Relaxed structures from a DFT study of Mn on Sc's site in Sc2O3 (Ia-3)

They can include metastable forms and reference structures, such as a clean host or a free molecule. Learned potentials proposed many of the starting structures, and made any amorphous part.

A periodic cell (MnO48Sc31, charge +4), relaxed in r2SCAN with forces of up to 0.11 eV/Å left:
80
Lattice="0 0 -9.8336 0 9.8336 0 9.8336 0 0" pbc="T T T"
Mn 0.003 0.01 -9.829
Sc 7.351 2.111 -9.824
Sc 2.482 2.829 -9.785
O 8.581 8.668 -9.132
O 3.539 1.295 -8.912
O 6.33 3.619 -8.902
O 1.385 6.264 -8.898
O 9.138 1.252 -8.672
O 5.859 6.327 -8.564
O 3.894 8.446 -8.552
O 1.161 9.135 -8.582
O 6.264 0.936 -8.45
O 0.922 3.536 -8.542
O 3.621 3.977 -8.437
O 8.548 5.933 -8.446
Sc 4.942 2.482 -7.712
Sc 0.011 7.354 -7.726
Sc 2.826 0.052 -7.353
Sc 2.12 4.942 -7.355
Sc 7.037 4.939 -7.37
Sc 7.72 9.816 -7.356
Sc 0.05 2.485 -7.004
Sc 4.891 7.367 -7.042
O 1.292 0.926 -6.295
O 8.559 3.975 -6.325
O 3.619 5.863 -6.305
O 8.894 8.445 -6.266
O 6.212 8.897 -6.336
O 3.975 1.4 -6.213
O 5.862 3.532 -6.215
O 0.933 6.331 -6.216
O 8.443 1.284 -5.939
O 1.399 3.622 -5.858
O 6.3 6.211 -5.868
O 3.507 8.562 -5.863
Sc 4.916 -0.001 -4.918
Sc 2.481 2.123 -4.89
Sc 7.365 2.794 -4.943
Sc 4.916 4.917 -4.92
Sc 9.831 4.919 -4.918
Sc 2.465 7.038 -4.898
Sc 7.351 7.708 -4.945
Sc 9.832 9.831 -4.919
O 6.326 1.27 -3.976
O 3.532 3.621 -3.971
O 8.43 6.21 -3.979
O 1.388 8.547 -3.904
O 0.936 1.385 -3.569
O 8.897 3.501 -3.623
O 3.968 6.3 -3.625
O 5.856 8.432 -3.626
O 3.62 0.935 -3.504
O 6.211 3.969 -3.535
O 1.271 5.861 -3.511
O 8.539 8.907 -3.542
Sc 4.94 2.465 -2.797
Sc 9.781 7.353 -2.827
Sc 2.107 0.009 -2.484
Sc 2.791 4.894 -2.47
Sc 7.709 4.893 -2.483
Sc 7.006 9.78 -2.484
Sc 9.817 2.481 -2.116
Sc 4.891 7.352 -2.127
O 1.283 3.897 -1.392
O 6.208 5.858 -1.404
O 3.57 8.898 -1.391
O 8.671 0.698 -1.256
O 5.936 1.389 -1.287
O 3.974 3.511 -1.275
O 8.906 6.292 -1.296
O 0.708 8.58 -1.169
O 8.444 3.567 -0.942
O 3.498 6.214 -0.939
O 6.293 8.539 -0.928
O 1.251 1.161 -0.696
Sc 7.354 7.007 -0.053
Sc 4.917 4.92 -0.003
Sc 9.83 4.916 -0.002
Sc 2.475 7.723 -0.019
Sc 4.915 9.831 -0.004

A periodic cell (MnO48Sc31, charge +4, atomic moments summing to 3.8 μB), relaxed in r2SCAN with forces of up to 0.20 eV/Å left:
80
Lattice="0 0 -9.8336 0 9.8336 0 9.8336 0 0" pbc="T T T"
Sc 7.399 2.075 -9.818
Sc 2.453 2.8 -9.799
O 8.552 8.635 -9.06
O 3.533 1.296 -8.901
O 6.338 3.622 -8.889
O 1.398 6.24 -8.9
O 9.035 1.281 -8.619
O 5.861 6.332 -8.565
O 3.921 8.445 -8.555
O 1.208 9.046 -8.56
O 0.937 3.546 -8.54
O 6.231 0.937 -8.438
O 3.629 3.973 -8.439
O 8.555 5.918 -8.442
Sc 0.026 7.398 -7.751
Sc 4.933 2.463 -7.716
Sc 2.789 0.035 -7.382
Sc 2.116 4.936 -7.373
Sc 7.05 4.938 -7.385
Sc 7.75 9.823 -7.394
Sc 4.897 7.381 -7.053
Sc 0.034 2.453 -7.043
O 1.292 0.94 -6.29
O 8.558 3.971 -6.334
O 3.631 5.864 -6.311
O 8.897 8.442 -6.251
O 6.204 8.891 -6.34
O 3.972 1.4 -6.207
O 5.867 3.522 -6.206
O 0.941 6.332 -6.215
O 8.439 1.284 -5.909
O 1.4 3.628 -5.86
O 6.31 6.204 -5.868
O 3.498 8.563 -5.868
Sc 4.916 -0.001 -4.92
Sc 2.457 2.115 -4.894
Sc 7.382 2.783 -4.93
Sc 4.915 4.918 -4.921
Sc 9.832 4.918 -4.919
Sc 2.45 7.05 -4.912
Sc 7.374 7.72 -4.943
Sc 0 9.831 -4.918
O 6.334 1.271 -3.971
O 3.523 3.631 -3.97
O 8.431 6.206 -3.979
O 1.394 8.548 -3.929
O 0.935 1.391 -3.587
O 8.889 3.499 -3.623
O 3.964 6.311 -3.632
O 5.858 8.434 -3.631
O 3.627 0.942 -3.499
O 6.2 3.968 -3.527
O 1.273 5.864 -3.505
O 8.538 8.895 -3.548
Sc 4.933 2.451 -2.785
Sc 9.796 7.381 -2.796
Sc 2.78 4.897 -2.454
Sc 7.717 4.901 -2.466
Sc 7.043 9.796 -2.455
Sc 2.079 0.009 -2.445
Sc 9.806 2.434 -2.087
Sc 4.9 7.369 -2.121
O 1.276 3.915 -1.395
O 6.201 5.858 -1.401
O 3.6 8.896 -1.402
O 8.623 0.787 -1.278
O 5.91 1.388 -1.283
O 3.97 3.503 -1.274
O 8.895 6.288 -1.299
O 0.799 8.549 -1.221
O 3.493 6.211 -0.951
O 8.433 3.594 -0.938
O 6.298 8.536 -0.938
O 1.277 1.196 -0.776
Sc 4.915 4.918 -0.001
Sc 9.832 4.918 -0.002
Sc 7.378 7.031 -0.04
Sc 2.433 7.756 -0.02
Mn 0 9.833 -0.002
Sc 4.915 9.832 -0.002

A periodic cell (MnO48Sc31, charge +2, atomic moments summing to 2.1 μB), relaxed in r2SCAN with forces of up to 0.11 eV/Å left:
80
Lattice="0 0 -9.8336 0 9.8336 0 9.8336 0 0" pbc="T T T"
Sc 7.392 2.079 -9.821
Sc 2.452 2.799 -9.804
O 8.547 8.618 -9.04
O 3.546 1.298 -8.9
O 6.328 3.62 -8.898
O 1.392 6.241 -8.899
O 9.044 1.28 -8.624
O 5.862 6.327 -8.56
O 3.922 8.443 -8.551
O 1.213 9.043 -8.554
O 0.933 3.544 -8.54
O 6.24 0.934 -8.444
O 3.623 3.973 -8.439
O 8.55 5.908 -8.443
Sc 0.015 7.393 -7.758
Sc 4.938 2.469 -7.721
Sc 2.796 0.035 -7.38
Sc 2.111 4.937 -7.369
Sc 7.037 4.928 -7.382
Sc 7.754 9.817 -7.394
Sc 0.031 2.456 -7.035
Sc 4.902 7.376 -7.04
O 1.294 0.937 -6.289
O 8.556 3.971 -6.327
O 3.625 5.861 -6.31
O 6.21 8.895 -6.333
O 3.973 1.397 -6.21
O 5.862 3.527 -6.207
O 0.936 6.329 -6.214
O 8.897 8.44 -6.242
O 8.441 1.283 -5.912
O 1.396 3.624 -5.862
O 6.307 6.205 -5.867
O 3.506 8.559 -5.867
Sc 0 0 -4.918
Sc 4.916 0 -4.918
Sc 2.467 2.112 -4.896
Sc 7.377 2.794 -4.931
Sc 4.916 4.917 -4.92
Sc 9.832 4.917 -4.919
Sc 2.455 7.039 -4.909
Sc 7.364 7.72 -4.94
O 6.326 1.275 -3.972
O 3.526 3.627 -3.972
O 8.434 6.209 -3.977
O 1.392 8.548 -3.927
O 0.934 1.394 -3.594
O 8.894 3.504 -3.624
O 3.968 6.306 -3.631
O 5.857 8.436 -3.628
O 3.622 0.939 -3.505
O 6.206 3.971 -3.529
O 1.276 5.864 -3.511
O 8.537 8.897 -3.549
Sc 4.93 2.456 -2.796
Sc 9.799 7.378 -2.803
Sc 2.794 4.904 -2.458
Sc 7.72 4.897 -2.47
Sc 7.034 9.798 -2.459
Sc 2.077 0.016 -2.445
Sc 9.816 2.442 -2.08
Sc 4.894 7.364 -2.118
O 1.282 3.925 -1.394
O 6.206 5.859 -1.401
O 3.591 8.898 -1.396
O 8.617 0.792 -1.286
O 5.91 1.39 -1.286
O 3.969 3.508 -1.278
O 8.899 6.289 -1.299
O 0.791 8.55 -1.217
O 8.438 3.593 -0.939
O 3.502 6.212 -0.941
O 6.286 8.534 -0.939
O 1.281 1.212 -0.796
Mn 9.832 0 -0.002
Sc 4.916 4.917 -0.002
Sc 9.831 4.916 -0.002
Sc 7.379 7.032 -0.035
Sc 2.44 7.755 -0.018
Sc 4.914 9.832 -0.004

A periodic cell (MnO48Sc31, atomic moments summing to 3.9 μB), relaxed in r2SCAN with forces of up to 0.13 eV/Å left:
80
Lattice="0 0 -9.8336 0 9.8336 0 9.8336 0 0" pbc="T T T"
Sc 7.384 2.098 -9.801
Sc 2.442 2.796 -9.819
O 8.51 8.619 -8.982
O 3.528 1.296 -8.902
O 6.307 3.632 -8.889
O 1.391 6.226 -8.898
O 5.858 6.327 -8.557
O 8.848 1.456 -8.495
O 0.936 3.54 -8.542
O 3.945 8.447 -8.547
O 1.241 8.991 -8.545
O 6.189 0.935 -8.433
O 3.62 3.977 -8.447
O 8.549 5.892 -8.443
Sc 0.008 7.411 -7.764
Sc 4.913 2.465 -7.718
Sc 2.793 0.022 -7.392
Sc 7.742 0.024 -7.387
Sc 2.104 4.926 -7.374
Sc 7.026 4.933 -7.378
Sc 9.826 2.466 -7.022
Sc 4.911 7.387 -7.036
O 1.284 0.938 -6.304
O 8.54 3.989 -6.308
O 3.63 5.859 -6.318
O 6.205 8.902 -6.319
O 3.967 1.395 -6.207
O 5.857 3.527 -6.206
O 0.932 6.328 -6.222
O 8.895 8.453 -6.238
O 6.303 6.209 -5.861
O 3.514 8.553 -5.87
O 8.439 1.289 -5.837
O 1.4 3.637 -5.848
Sc 4.916 0.002 -4.918
Sc 2.455 2.108 -4.905
Sc 7.374 2.808 -4.91
Sc 4.915 4.914 -4.92
Sc 9.831 4.919 -4.918
Sc 2.457 7.022 -4.928
Sc 7.378 7.728 -4.937
Sc 9.832 9.833 -4.916
O 6.319 1.28 -3.97
O 3.527 3.623 -3.974
O 8.427 6.198 -3.989
O 1.394 8.542 -4.004
O 0.937 1.383 -3.601
O 8.9 3.504 -3.621
O 3.977 6.306 -3.633
O 5.864 8.437 -3.629
O 3.623 0.933 -3.517
O 6.203 3.977 -3.521
O 1.292 5.844 -3.53
O 8.544 8.894 -3.532
Sc 4.925 2.446 -2.806
Sc 0.006 7.368 -2.819
Sc 2.805 4.903 -2.461
Sc 7.733 4.903 -2.464
Sc 2.085 9.806 -2.453
Sc 7.038 9.816 -2.446
Sc 9.818 2.423 -2.075
Sc 4.916 7.367 -2.115
O 1.284 3.939 -1.397
O 6.216 5.856 -1.396
O 3.64 8.9 -1.405
O 8.593 0.839 -1.29
O 5.882 1.386 -1.289
O 3.972 3.504 -1.282
O 8.894 6.297 -1.298
O 0.981 8.376 -1.341
O 1.322 1.215 -0.859
O 8.438 3.605 -0.938
O 3.522 6.199 -0.949
O 6.305 8.537 -0.939
Sc 4.917 4.918 -0.004
Sc 9.831 4.916 -0.005
Sc 7.387 7.037 -0.016
Sc 2.447 7.733 -0.039
Mn 0 9.832 -0.002
Sc 4.917 9.831 -0.001

A periodic cell (MnO48Sc31, charge -2), relaxed in r2SCAN:
80
Lattice="0 0 -9.8336 0 9.8336 0 9.8336 0 0" pbc="T T T"
Mn 9.832 0.004 -9.819
Sc 2.429 2.784 -9.832
O 3.546 1.298 -8.893
O 6.312 3.619 -8.903
O 1.391 6.208 -8.908
O 8.399 8.522 -8.888
O 8.878 1.437 -8.526
O 0.942 3.547 -8.538
O 8.539 5.835 -8.452
O 5.855 6.308 -8.548
O 3.993 8.449 -8.543
O 6.206 0.928 -8.445
O 3.634 3.981 -8.431
O 1.311 8.881 -8.402
Sc 9.828 7.431 -7.781
Sc 4.93 2.455 -7.733
Sc 2.785 0.005 -7.402
Sc 7.777 0.004 -7.437
Sc 2.1 4.931 -7.381
Sc 7.029 4.907 -7.393
Sc 0.003 2.433 -7.049
Sc 4.924 7.391 -7.032
O 1.297 0.944 -6.288
O 8.545 3.977 -6.31
O 3.63 5.86 -6.315
O 6.212 8.9 -6.318
O 3.982 1.406 -6.199
O 5.859 3.522 -6.204
O 0.933 6.314 -6.216
O 8.904 8.442 -6.212
O 1.406 3.636 -5.853
O 6.311 6.202 -5.863
O 3.524 8.547 -5.859
O 8.45 1.292 -5.839
Sc 4.917 0 -4.92
Sc 2.456 2.103 -4.904
Sc 7.39 2.803 -4.912
Sc 4.917 4.917 -4.921
Sc 9.832 4.917 -4.92
Sc 2.443 7.029 -4.929
Sc 7.377 7.732 -4.935
Sc 0 9.832 -4.918
O 6.31 1.285 -3.978
O 3.523 3.632 -3.975
O 8.427 6.198 -3.987
O 1.385 8.539 -3.995
O 0.929 1.393 -3.627
O 8.9 3.518 -3.624
O 3.974 6.31 -3.634
O 5.849 8.428 -3.64
O 3.621 0.934 -3.521
O 6.201 3.974 -3.525
O 1.286 5.857 -3.527
O 8.534 8.889 -3.547
Sc 4.91 2.442 -2.806
Sc 9.828 7.399 -2.789
Sc 7.731 4.905 -2.46
Sc 2.8 4.924 -2.446
Sc 2.054 9.832 -2.405
Sc 7.047 9.828 -2.435
Sc 0 2.402 -2.06
Sc 4.903 7.378 -2.105
O 8.524 0.95 -1.432
O 1.29 3.993 -1.387
O 6.195 5.849 -1.409
O 3.623 8.904 -1.396
O 5.837 1.381 -1.296
O 3.975 3.524 -1.29
O 8.889 6.288 -1.301
O 0.944 8.408 -1.31
O 1.427 1.307 -0.952
O 8.438 3.626 -0.935
O 3.517 6.212 -0.937
O 6.288 8.534 -0.947
Sc 7.43 2.058 -0.006
Sc 4.915 4.916 -0.002
Sc 9.831 4.916 -0.002
Sc 7.399 7.043 -0.005
Sc 2.399 7.777 -0.001
Sc 4.915 9.832 -0.003

A periodic cell (MnO48Sc31, charge -2, atomic moments summing to 2.1 μB), relaxed in r2SCAN with forces of up to 0.15 eV/Å left:
80
Lattice="0 0 -9.8336 0 9.8336 0 9.8336 0 0" pbc="T T T"
Sc 7.385 2.097 -9.822
O 3.519 1.288 -8.901
O 6.303 3.635 -8.895
O 1.402 6.199 -8.905
O 8.447 8.57 -8.897
O 5.857 6.327 -8.554
O 8.814 1.479 -8.495
O 0.932 3.527 -8.546
O 3.986 8.44 -8.548
O 1.29 8.9 -8.462
O 6.18 0.93 -8.432
O 3.621 3.981 -8.443
O 8.548 5.861 -8.441
Sc 0.01 7.413 -7.76
Sc 4.909 2.46 -7.734
Sc 7.745 0.018 -7.396
Sc 2.094 4.918 -7.38
Sc 7.021 4.922 -7.381
Sc 2.793 9.83 -7.399
Sc 9.817 2.452 -7.028
Sc 4.917 7.382 -7.025
O 1.282 0.935 -6.313
O 8.543 3.989 -6.313
O 3.629 5.851 -6.32
O 6.205 8.901 -6.315
O 3.976 1.399 -6.205
O 5.849 3.522 -6.206
O 0.936 6.316 -6.212
O 8.901 8.44 -6.212
O 6.312 6.207 -5.856
O 3.516 8.549 -5.862
O 8.437 1.287 -5.825
O 1.399 3.632 -5.847
Sc -0.001 -0.001 -4.918
Sc 4.916 0 -4.919
Sc 2.453 2.096 -4.915
Sc 7.376 2.814 -4.912
Sc 4.916 4.917 -4.92
Sc 9.832 4.917 -4.919
Sc 2.455 7.018 -4.928
Sc 7.378 7.737 -4.923
O 6.317 1.284 -3.977
O 3.52 3.627 -3.982
O 8.431 6.201 -3.992
O 1.395 8.545 -4.015
O 0.93 1.394 -3.626
O 8.895 3.517 -3.628
O 3.982 6.311 -3.632
O 5.854 8.435 -3.633
O 3.626 0.932 -3.524
O 6.202 3.982 -3.519
O 1.288 5.845 -3.525
O 8.548 8.899 -3.525
Sc 4.915 2.45 -2.813
Sc 0.013 7.382 -2.812
Sc 2.809 4.911 -2.458
Sc 7.738 4.915 -2.459
Sc 7.038 0.003 -2.439
Sc 2.085 9.815 -2.444
Sc 9.821 2.42 -2.078
Sc 4.923 7.373 -2.104
O 8.541 0.932 -1.376
O 1.283 3.973 -1.396
O 6.21 5.851 -1.397
O 3.65 8.902 -1.408
O 5.845 1.393 -1.289
O 3.974 3.507 -1.285
O 8.9 6.306 -1.293
O 1.018 8.351 -1.345
O 1.384 1.262 -0.942
O 8.429 3.634 -0.933
O 3.528 6.197 -0.944
O 6.312 8.545 -0.937
Mn -0.001 -0.001 -0.002
Sc 4.915 -0.001 -0.003
Sc 2.432 2.79 -0.004
Sc 4.916 4.917 -0.002
Sc 9.832 4.917 -0.002
Sc 7.399 7.042 -0.002
Sc 2.447 7.736 -0.016

A periodic cell (MnO48Sc31, charge -2, atomic moments summing to 4 μB), relaxed in r2SCAN:
80
Lattice="0 0 -9.8336 0 9.8336 0 9.8336 0 0" pbc="T T T"
Sc 7.383 7.029 -9.826
O 3.514 1.286 -8.901
O 6.31 3.63 -8.902
O 1.402 6.188 -8.904
O 8.392 8.52 -8.855
O 4.001 8.435 -8.551
O 8.851 1.438 -8.524
O 0.934 3.517 -8.549
O 5.847 6.314 -8.549
O 6.187 0.929 -8.433
O 3.63 3.987 -8.435
O 8.546 5.834 -8.439
O 1.311 8.849 -8.397
Sc 4.911 2.455 -7.737
Sc -0.001 7.391 -7.74
Sc 2.1 4.914 -7.379
Sc 7.018 4.915 -7.38
Sc 2.803 9.82 -7.39
Sc 7.736 9.832 -7.396
Sc 9.821 2.447 -7.034
Sc 4.919 7.379 -7.023
O 1.285 0.934 -6.322
O 8.545 3.985 -6.318
O 3.629 5.852 -6.316
O 6.203 8.899 -6.313
O 3.986 1.397 -6.206
O 5.846 3.52 -6.207
O 0.931 6.311 -6.204
O 8.901 8.428 -6.191
O 1.398 3.632 -5.85
O 3.518 8.545 -5.853
O 8.435 1.286 -5.837
O 6.314 6.204 -5.85
Sc 4.915 0 -4.919
Sc 9.832 0 -4.92
Sc 2.456 2.099 -4.926
Sc 7.376 2.813 -4.917
Sc 4.915 4.917 -4.918
Sc 9.833 4.916 -4.919
Sc 2.455 7.021 -4.921
Sc 7.376 7.734 -4.914
O 6.313 1.289 -3.986
O 3.516 3.629 -3.989
O 8.434 6.201 -3.987
O 1.395 8.548 -4.002
O 0.93 1.403 -3.648
O 8.9 3.521 -3.633
O 3.984 6.313 -3.632
O 5.846 8.436 -3.633
O 3.628 0.934 -3.526
O 6.202 3.981 -3.522
O 1.286 5.848 -3.521
O 8.546 8.899 -3.517
Sc 4.911 2.454 -2.816
Sc 0.011 7.385 -2.804
Sc 2.814 4.919 -2.458
Sc 7.731 4.918 -2.459
Sc 2.096 0.001 -2.442
Sc 7.029 0.013 -2.449
Sc -0.001 2.441 -2.099
Sc 4.92 7.378 -2.103
O 8.52 0.984 -1.442
O 1.285 3.998 -1.4
O 6.2 5.846 -1.402
O 3.645 8.904 -1.405
O 5.831 1.398 -1.288
O 3.983 3.518 -1.29
O 8.896 6.315 -1.289
O 0.98 8.395 -1.315
O 1.44 1.313 -0.983
O 8.429 3.644 -0.934
O 3.521 6.204 -0.936
O 6.318 8.547 -0.938
Mn -0.001 0 -0.003
Sc 4.916 0 -0.002
Sc 7.391 2.096 -0.002
Sc 2.448 2.804 -0.013
Sc 4.915 4.916 -0.003
Sc 9.832 4.916 -0.002
Sc 2.439 7.737 -0.003

A periodic cell (MnO48Sc31, charge -1, atomic moments summing to 4.8 μB), relaxed in r2SCAN:
80
Lattice="0 0 -9.8336 0 9.8336 0 9.8336 0 0" pbc="T T T"
Sc 7.382 7.036 -9.825
O 3.517 1.287 -8.895
O 6.308 3.626 -8.9
O 1.395 6.191 -8.901
O 8.396 8.521 -8.855
O 8.849 1.436 -8.524
O 0.94 3.52 -8.548
O 5.849 6.307 -8.545
O 3.998 8.438 -8.549
O 6.19 0.932 -8.439
O 3.631 3.982 -8.438
O 8.543 5.838 -8.442
O 1.311 8.849 -8.4
Sc 4.912 2.454 -7.729
Sc 0 7.392 -7.737
Sc 2.106 4.915 -7.381
Sc 7.023 4.915 -7.382
Sc 2.797 9.819 -7.389
Sc 7.732 9.831 -7.396
Sc 9.821 2.448 -7.039
Sc 4.921 7.382 -7.028
O 1.286 0.938 -6.319
O 8.542 3.983 -6.31
O 3.629 5.855 -6.315
O 6.207 8.898 -6.311
O 3.981 1.395 -6.206
O 5.85 3.522 -6.207
O 0.933 6.31 -6.208
O 8.899 8.435 -6.194
O 1.396 3.632 -5.855
O 6.312 6.204 -5.853
O 3.526 8.541 -5.854
O 8.438 1.289 -5.84
Sc 4.915 0 -4.92
Sc 9.832 0 -4.92
Sc 2.454 2.105 -4.925
Sc 7.379 2.807 -4.916
Sc -0.001 4.916 -4.919
Sc 4.915 4.916 -4.919
Sc 2.452 7.026 -4.922
Sc 7.378 7.728 -4.915
O 6.305 1.293 -3.985
O 3.518 3.63 -3.985
O 8.435 6.201 -3.983
O 1.392 8.545 -3.999
O 0.933 1.397 -3.645
O 8.898 3.523 -3.63
O 3.981 6.311 -3.632
O 5.851 8.438 -3.633
O 3.624 0.936 -3.528
O 6.202 3.978 -3.523
O 1.289 5.85 -3.528
O 8.546 8.894 -3.521
Sc 4.909 2.452 -2.811
Sc 0.011 7.384 -2.798
Sc 7.035 0.014 -2.451
Sc 2.808 4.919 -2.456
Sc 7.725 4.917 -2.458
Sc 2.099 0.001 -2.442
Sc 9.832 2.44 -2.102
Sc 4.919 7.379 -2.109
O 8.52 0.984 -1.439
O 1.287 3.994 -1.397
O 6.2 5.851 -1.4
O 3.642 8.901 -1.398
O 5.833 1.395 -1.291
O 3.981 3.525 -1.294
O 8.89 6.313 -1.29
O 0.982 8.397 -1.315
O 1.436 1.312 -0.983
O 8.435 3.641 -0.936
O 3.523 6.207 -0.938
O 6.315 8.546 -0.944
Mn -0.001 0 -0.004
Sc 4.916 0 -0.002
Sc 7.391 2.099 -0.002
Sc 2.449 2.798 -0.013
Sc 4.915 4.916 -0.003
Sc 9.832 4.916 -0.003
Sc 2.44 7.734 -0.003

A periodic cell (MnO48Sc31, charge +1, atomic moments summing to 2.9 μB), relaxed in r2SCAN with forces of up to 0.11 eV/Å left:
80
Lattice="0 0 -9.8336 0 9.8336 0 9.8336 0 0" pbc="T T T"
Sc 7.388 2.076 -9.821
Sc 2.456 2.804 -9.799
O 8.549 8.613 -9.038
O 3.544 1.296 -8.905
O 6.328 3.623 -8.898
O 1.393 6.241 -8.901
O 9.032 1.283 -8.615
O 5.859 6.327 -8.561
O 3.931 8.442 -8.552
O 1.221 9.032 -8.555
O 0.93 3.549 -8.539
O 6.24 0.932 -8.442
O 3.625 3.98 -8.437
O 8.546 5.905 -8.446
Sc 0.015 7.391 -7.761
Sc 4.933 2.469 -7.723
Sc 2.802 0.033 -7.38
Sc 2.113 4.936 -7.365
Sc 7.031 4.93 -7.378
Sc 7.756 9.818 -7.393
Sc 0.034 2.456 -7.033
Sc 4.904 7.376 -7.036
O 1.295 0.93 -6.29
O 8.556 3.974 -6.329
O 3.626 5.864 -6.308
O 6.211 8.896 -6.332
O 3.978 1.395 -6.211
O 5.859 3.529 -6.209
O 0.934 6.33 -6.213
O 8.899 8.438 -6.244
O 8.441 1.286 -5.906
O 1.396 3.626 -5.857
O 6.305 6.207 -5.863
O 3.505 8.557 -5.864
Sc 4.915 -0.001 -4.919
Sc 9.832 0 -4.92
Sc 2.469 2.112 -4.904
Sc 7.374 2.801 -4.931
Sc 4.915 4.917 -4.918
Sc 9.832 4.916 -4.919
Sc 2.457 7.033 -4.907
Sc 7.363 7.72 -4.936
O 6.325 1.277 -3.975
O 3.525 3.626 -3.976
O 8.435 6.206 -3.981
O 1.389 8.548 -3.933
O 0.932 1.394 -3.593
O 8.897 3.502 -3.625
O 3.972 6.304 -3.63
O 5.854 8.438 -3.628
O 3.621 0.938 -3.507
O 6.205 3.969 -3.53
O 1.275 5.858 -3.509
O 8.537 8.902 -3.549
Sc 4.926 2.457 -2.803
Sc 9.799 7.377 -2.804
Sc 2.801 4.904 -2.46
Sc 7.717 4.896 -2.473
Sc 7.03 9.8 -2.459
Sc 2.076 0.014 -2.445
Sc 9.816 2.442 -2.077
Sc 4.898 7.364 -2.117
O 1.285 3.927 -1.393
O 6.205 5.853 -1.401
O 3.592 8.901 -1.395
O 8.609 0.802 -1.284
O 5.901 1.392 -1.288
O 3.971 3.505 -1.278
O 8.899 6.284 -1.299
O 0.8 8.55 -1.225
O 8.438 3.592 -0.937
O 3.503 6.211 -0.94
O 6.287 8.537 -0.935
O 1.282 1.22 -0.799
Mn 0 0.001 -0.002
Sc 4.916 0 -0.002
Sc 4.915 4.916 -0.003
Sc 9.832 4.916 -0.002
Sc 7.375 7.03 -0.039
Sc 2.442 7.756 -0.019

A periodic cell (MnO48Sc31, charge +3, atomic moments summing to 1.2 μB), relaxed in r2SCAN:
80
Lattice="0 0 -9.8336 0 9.8336 0 9.8336 0 0" pbc="T T T"
Sc 7.391 2.084 -9.817
Sc 2.45 2.805 -9.801
O 8.546 8.621 -9.034
O 3.539 1.3 -8.901
O 6.329 3.627 -8.891
O 1.392 6.245 -8.9
O 9.027 1.288 -8.619
O 5.858 6.334 -8.563
O 3.918 8.448 -8.554
O 1.21 9.042 -8.554
O 0.932 3.548 -8.541
O 6.233 0.938 -8.441
O 3.627 3.982 -8.436
O 8.547 5.912 -8.447
Sc 0.013 7.398 -7.755
Sc 4.928 2.465 -7.722
Sc 2.796 0.04 -7.383
Sc 2.108 4.938 -7.372
Sc 7.039 4.938 -7.385
Sc 7.749 9.821 -7.396
Sc 0.031 2.458 -7.036
Sc 4.896 7.384 -7.047
O 1.29 0.939 -6.294
O 8.552 3.976 -6.333
O 3.626 5.869 -6.31
O 6.203 8.893 -6.337
O 3.972 1.404 -6.205
O 5.86 3.53 -6.207
O 0.937 6.335 -6.211
O 8.894 8.443 -6.243
O 8.44 1.289 -5.91
O 1.397 3.633 -5.86
O 6.303 6.208 -5.869
O 3.498 8.562 -5.866
Sc 4.913 0.003 -4.92
Sc 9.829 0.003 -4.92
Sc 2.457 2.117 -4.901
Sc 7.378 2.794 -4.933
Sc 4.913 4.921 -4.92
Sc 9.83 4.92 -4.919
Sc 2.447 7.045 -4.906
Sc 7.368 7.723 -4.938
O 6.328 1.278 -3.973
O 3.523 3.632 -3.971
O 8.429 6.207 -3.98
O 1.386 8.551 -3.929
O 0.931 1.398 -3.596
O 8.888 3.505 -3.629
O 3.966 6.31 -3.631
O 5.852 8.436 -3.634
O 3.622 0.947 -3.503
O 6.2 3.972 -3.53
O 1.272 5.866 -3.505
O 8.536 8.901 -3.546
Sc 4.93 2.457 -2.793
Sc 9.793 7.382 -2.802
Sc 2.786 4.902 -2.456
Sc 7.718 4.903 -2.467
Sc 7.03 9.799 -2.457
Sc 2.075 0.019 -2.444
Sc 9.812 2.443 -2.085
Sc 4.898 7.375 -2.116
O 1.279 3.928 -1.393
O 6.199 5.858 -1.403
O 3.591 8.902 -1.399
O 8.615 0.801 -1.285
O 5.907 1.392 -1.286
O 3.968 3.507 -1.277
O 8.893 6.293 -1.297
O 0.799 8.553 -1.22
O 8.433 3.596 -0.939
O 3.495 6.213 -0.948
O 6.285 8.541 -0.939
O 1.279 1.219 -0.802
Sc 4.912 0.003 -0.003
Mn 9.83 0.004 -0.003
Sc 4.912 4.921 -0.003
Sc 9.83 4.92 -0.003
Sc 7.375 7.037 -0.039
Sc 2.435 7.756 -0.021
